Calculated properties

At the GGA-PBEsol level, SrCaO2 in P4/mmm shows a maximum zone-centre phonon frequency ω_max of the modelled cell of 378.4 cm⁻¹ and an E_mix (ref. SrO and CaO, both Fm-3m) of 50.68 meV atom⁻¹.

At the GGA-PBEsol level, wurtzite ZnS in P63mc shows a volume per atom of 19.2 Å3/atom. In experiments on it, the volume is 19.81 Å³/atom (diffraction).

According to Stillinger-Weber (force field), ordered CdS0.5Te0.5 in #156 has a volume per atom of 29.1 Å3/atom.

At the MACE-MPA-0 (machine-learned potential) level, HfSiC2 in R3m shows a volume per atom of 13.5 Å3/atom.

At the rev-vdW-DF2 level, carbon in #166 (-4.5% biaxial strain in the (0001) plane, other dimensions held) shows a mean NN distance of 1.359 Å, a minimum first-shell distance around C of 1.359 Å and a maximum first-shell C–neighbour separation r_max of 1.359 Å.

According to MS2, CuNi in #123 (on the lattice of AuCu) has a magnetization M of 0.31 Bohr magnetons per atom.

According to GGA-PBE, D022 NbPd3 in I4/mmm has a density of states N(E) averaged over approximately EF ± 0.2 eV of 0.494 states/eV per atom and an average Fermi velocity of 4.419 10⁵ m/s.

At the GGA-PBEsol level, wurtzite cadmium monosulfide (at 2 GPa) shows a lattice constant a of 4.088 Å, a cell parameter along the c axis of 6.655 Å, a density of 4.981 g/cm³, a mean NN distance of 2.500 Å, a minimum first-shell distance around S of 2.500 Å and a maximum first-shell S–neighbour separation r_max of 2.505 Å. Experiment gives CdS (greenockite, hexagonal, P63mc) at ambient pressure a density of 4.82 g/cm³. Experiment gives CdS (hP4, P63mc) at ambient pressure a = 4.15 Å.

According to GGA-PBEsol, ordered In0.5Al0.5N in #160 (remark: without LO-TO splitting) has a highest-frequency Γ mode without LO–TO splitting of 717 cm⁻¹.

According to GGA-PBEsol, TaSiC2 in #156 has a B0 of 208 GPa.

According to GGA-PBEsol, ordered Mg0.5Zn0.5O in #166 (-1.5% biaxial strain in the (11-20) plane) has a volume per atom of 9.4 Å3/atom.

According to r²SCAN, C11b PdTi2 (+1.5% biaxial strain in the (001) plane) has a resistivity ρ at 300 K of 15.9 uOhm cm.

At the r²SCAN level, Nb2Si in #164 shows a product of resistivity and electron mean free path, averaged over directions of 12.31 10⁻¹⁶ Ω m², a basal-plane ρλ of 11.04 10⁻¹⁶ Ω m², a ρ × λ parallel to the c axis of 15.99 10⁻¹⁶ Ω m², a Poisson's ratio νH in the Hill approximation of 0.366, a polycrystalline longitudinal elastic wave velocity vl of 5.683 km s⁻¹ and a transverse wave speed cT in a polycrystalline solid of 2.610 km s⁻¹.

At the DFT-LDA level, ordered Hf0.5Ti0.5H2 in #123 shows a transverse wave speed cT in a polycrystalline solid of 2.061 km s⁻¹, a θD from elastic constants of 353.3 K and an E_mix (ref. TiH2 and HfH2, both I4/mmm) of 5.905 meV atom⁻¹.

At the r²SCAN level, TaRhRu2 in P4/mmm shows a volume per atom of 14.5 Å3/atom.

At the GGA-PBEsol level, TiAg2Al in P4mm shows a density of 7.474 g/cm³, a mean NN distance of 2.781 Å, a lattice constant a of 2.872 Å, a cell parameter along the c axis of 7.827 Å and an average distance from the Ag site to the atoms in its nearest-neighbour shell of 2.905 Å.